DFT results

Q: What does r2SCAN give for Cs2Sb (Pnma)?
A: The lattice constant a is 16.452 Å, the lattice constant b is 6.465 Å and the lattice constant c is 11.262 Å.
In experiments on it, a = 15.985, b = 6.319, c = 10.995 Å (diffraction, on the paper's own axes).

Task: estimate the RPBE result for diopside (CaMgSi2O6).
Answer: lattice constant a 10.023 Å, lattice constant b 9.168 Å, lattice constant c 5.399 Å and cell angle β 107.07 degrees
When CaMgSi2O6 (C2/c) is measured, a = 9.752, b = 8.926, c = 5.248 Å (powder XRD, on the paper's own axes).

Task: estimate the r²SCAN+rVV10 result for perovskite RbMnF3 (Pm-3m).
Answer: lattice constant a 4.212 Å
In the lab, it shows a = 4.25 Å.

Q: What does revPBE+D3 give for half-Heusler ZrNiSn (F-43m)?
A: The lattice constant a is 6.059 Å.
Experiment gives it a = 6.099 Å (diffraction).

Task: estimate the BLYP result for Re3B (Cmcm).
Answer: lattice constant a 2.932 Å, lattice constant b 9.513 Å and lattice constant c 7.463 Å
In experiments on it, a = 2.89, b = 9.313, c = 7.258 Å (diffraction, on the paper's own axes).

Task: estimate the r²SCANh result for GdNi (Cmcm).
Answer: lattice constant a 3.751 Å, lattice constant b 10.268 Å and lattice constant c 4.234 Å
Experimentally, GdNi (Cmcm) has a = 3.778, b = 10.334, c = 4.238 Å (295 K, on the paper's own axes).

Q: What does vdW-DF2 give for Cu3SbSe4 (I-42m)?
A: The lattice constant a is 5.933 Å and the lattice constant c is 11.812 Å.
Experiment gives it a = 5.654, c = 11.256 Å (298 K).

Q: What does rVV10 give for hexagonal Ce3Al?
A: The lattice constant a is 6.814 Å and the lattice constant c is 5.309 Å.
Experiment gives it a = 7.04 Å (Ni3Sn type, low-temperature form).

Q: What does PBEsol give for AuGa2 (Fm-3m)?
A: The lattice constant a is 6.084 Å.
As measured, it has a = 6.063 Å (fluorite).

Q: What does OFR2 give for rhombohedral BiI3?
A: The lattice constant a is 7.547 Å and the lattice constant c is 20.925 Å.
Measurements on it find a = 7.525, c = 20.72 Å (rhombohedral layered, hexagonal setting, X-ray diffraction).

Q: What does LAK give for Sr2ZnSn2OS6 (P-42_1m)?
A: The lattice constant a is 9.778 Å and the lattice constant c is 6.433 Å.
In the lab, Sr2ZnSn2OS6 (P-421m) shows a = 9.664, c = 6.33 Å (tetragonal).

Task: estimate the vdW-DF-cx result for β-FeSO4.
Answer: lattice constant a 8.729 Å, lattice constant b 6.716 Å and lattice constant c 4.798 Å
In experiments on FeSO4 (Pnma), a = 8.704, b = 6.801, c = 4.787 Å (293 K, diffraction, on the paper's own axes).